Simulation summary

BaSr2Sc4O9 (R-3m) by DFT-PBEsol -> C33 292.6 GPa, C44 31.29 GPa, maximum zone-centre vibrational frequency of the computational cell 746.1 cm^-1, VRH Poisson's ratio 0.305, polycrystalline longitudinal sound velocity 6.540 km/s, speed of sound (shear waves, polycrystal) 3.463 km/s
lithium sodium sulfate (I-4) by DFT-PBEsol -> lowest zone-center optical phonon frequency (negative if imaginary) 104.8 cm^-1, ε_∞ (isotropic average) 2.138, static refractive index n(0) averaged over directions 1.462, double refraction (n_e − n_o) 0.004 [measured: NaLiSO4 (P31c): refractive index = 1.491 (powder, at 589 nm, in the basal plane, grain immersion in white light)]
LuAgSSe (R-3m), +3% biaxial strain parallel to (11-20) by DFT-r2SCAN -> total energy per atom referenced to zero strain 7.203 meV/atom, mean biaxial stress (tension positive) 1.656 GPa
Au2InSn2Sb (P-4m2) by DFT-HSE06 -> density of states N(E) averaged over approximately E_F ± 0.4 eV 0.362 states/eV per atom
ZrTa2Al4 (I4/mmm) by EAM (force field) -> volume 18.3 Å³ per atom
TiCrNiAl (F-43m), -1.2% uniaxial deformation along [001] by DFT-PBEsol -> density of states N(E) averaged over approximately E_F ± 0.2 eV 1.455 states/eV per atom, ⟨v_F⟩ 1.232 10⁵ m/s, spin polarisation of the electronic states near the Fermi level -78.18 %, max. atomic spin moment m_s 1.028 μB, total energy per atom referenced to zero strain 0.409 meV/atom, applied uniaxial stress (σ > 0 for tension) -1.124 GPa
sodium hydrogen selenide (P21/m) by AM05 -> lowest zone-center optical phonon frequency (negative if imaginary) 56.87 cm^-1
W2RuN (P-6m2) by DFT-PBEsol -> lowest zone-center optical phonon frequency (negative if imaginary) 113.4 cm^-1, phonon-limited basal-plane resistivity at room temperature 25.77 micro-ohm cm, phonon-limited electrical resistivity ρ_c at room temperature 30.84 micro-ohm cm, electron-phonon mass enhancement parameter λ 0.605, electron mean free path at room temperature 4.286 nm
Ti2Pt2TlSb (I-42d) by DFT (LDA) -> volume 19.4 Å³ per atom
ordered PbS0.4Se0.6 (I4/mmm), +1.5% biaxial strain parallel to (001) by evGW0@r2SCAN -> calculated bandgap 0.76 eV
PbCd5Se6 (R3) by DFT-PBEsol -> calculated bandgap 0.49 eV
LiTiRuP (F-43m) by optPBE-vdW -> m_e* 0.70 mₑ
TiSi2C3 (P3m1) by HISS -> calculated E_g^dir 2.162 eV
Pt2Se3Te (P3m1) by DFT (LDA) -> density of states N(E) averaged over approximately E_F ± 0.2 eV 0.316 states/eV per atom
V5MoN6 (P-62m) by BEEF-vdW -> volume 8.9 Å³ per atom
Cd3Se2Te (C222) by DFT-r2SCAN -> volume 30.9 Å³ per atom